Calculated properties

Crystal  Space group  Case  Functional  Remark  Atomic volume [Å³/atom]  measured
MgPt2Al  P4/mmm  +0.5% uniaxial strain along [001]  LDA  -  15  -
Ca₃Ga  No. 123  -  r2SCAN  -  33  -
Pd₂CuGa  No. 123  biaxially strained by +1.6% in the (001) plane  r2SCAN  -  14  -
Al₃Se₂S  No. 71  -  r2SCAN  -  19  -
corundum-type Ti₂O₃  No. 167  uniaxial strain ∥ [11̄00]: +3%  PET-OMat-S (machine-learned potential)  -  11  unstrained Ti2O3 (R-3c): volume = 10.44 Å³/atom (diffraction)
BaCuSO  No. 47  uniaxial strain ∥ [001]: -0.75%  r2SCAN+D3(BJ)-ATM  -  20  -
TiNbMo₁₄  No. 65  uniaxial strain ∥ [001]: -1.5%  PBEsol  -  15  -
Sc₂Ni₉Ga  No. 123  biaxially strained by -1.2% in the (001) plane  r2SCAN  doubtful  12  -
Nb₂WMo₄  No. 42  at 6 gigapascals  PET-OMat-S (machine-learned potential)  -  16  -
LuVNO  No. 123  -  HSE06  -  12  -
NiBiNO  P4/nmm  at 6 GPa  r2SCAN  -  13  -
Pd₉CuSn₂  No. 123  uniaxial strain ∥ [110]: +2%  r2SCAN  -  16  -
WAlS4  Pmmm  -  PBEsol  -  18  -
Ag₃Cu₄  No. 139  -  EAM (force field)  doubtful: it relaxed to a cell whose proportions differ from the given one's by over 8%  14  -
Ca₄P₂BrCl  No. 82  -  MACE-MPA-0 (machine-learned potential)  -  36  -
Li₂BaSiSe₄  No. 121  -  SG4  -  24  -
Ag₂Al₃  No. 164  -  PBEsol  -  18  -
Sr₂CuFeO₃Se  No. 129  -  SOGGA  -  15  -
In₆PAs₅  No. 21  biaxially strained by +1% in the (100) plane  PET-MAD-S 1.6 (machine-learned potential)  -  28  -
TaAl3  Fm-3m  -  HSE06  -  16  TaAl3 (I4/mmm): volume = 15.75 Å³/atom (293 K, diffraction)
Cs2Sr2PAs  P4mm  -  LDA  -  37  -
AgBC₄PN₃  No. 160  uniaxial strain ∥ [112̄0]: -2.4%  PET-OMat-S (machine-learned potential)  -  21  -
Ga₈N₄P₂SbAs  No. 8  -  PBEsol  -  17  -
NiFe  No. 221  -  LDA  -  11  NiFe (P4/mmm): volume = 11.49 Å³/atom (diffraction)